Simulation summary

Calculations on 4H-SiC (pressurized to 5 GPa) with PBE+D3(BJ) yield a V/N of 10.1 Å3/atom. As measured, SiC (R3m) at ambient pressure has a volume of 10.36 Å³/atom (diffraction). With DFT (PBE), we obtain for Sr5Rh10Co4Si10 (Fmmm) a V/N of 16.7 Å3/atom. Calculations on CdZnTe2 (P3m1) with DFT (r2SCAN) yield a V/N of 31.8 Å3/atom. With CHGNet 0.3.0 (machine-learned potential), we obtain for SnSi3O8 (P2/m) a V/N of 9.0 Å3/atom. Calculations on Ti4PtNi3Si4 (Pm) (biaxially strained by -1.2% in the (001) plane) with DFT (r2SCAN) yield a V/N of 13.2 Å3/atom. With SevenNet-l3i5 (machine-learned potential), we obtain for NbSiC2 (P63mc) a V/N of 12.4 Å3/atom. Calculations on calcite-type InBO3 with CHGNet 0.3.0 (machine-learned potential) yield a V/N of 10.9 Å3/atom. Experimentally, InBO3 (R-3c) has a volume of 10.36 Å³/atom (296 K, diffraction). Calculations on Ta2W3MoC6 (Cm) with DFT (r2SCAN) yield a V/N of 10.7 Å3/atom.